Simulation summary

Compound	Symmetry	Case	measured	Theory	Result
rhombohedral Mg₄PtSn	No. 166	-	-	DFT-PBEsol	E_form -0.35 eV per atom
rhombohedral GeSi₁₅	No. 146	neutral silicon vacancy (site 6 of 7), 32 atoms/cell	-	GFN1-xTB (tight binding)	mean density of states in a window of roughly ±0.4 eV centred on EF 0.360 states/eV per atom
tetragonal Hf₃Te₂	No. 139	-	a = 3.684, c = 17.901 Å (cell quoted from ICSD entry 75936)	r2SCAN+rVV10	a 3.685 angstrom; lattice parameter c 18.23 angstrom
orthorhombic SrRhZn	No. 62	-	-	r2SCAN+D3(BJ)-ATM	atomic volume 20.8 Å³ per atom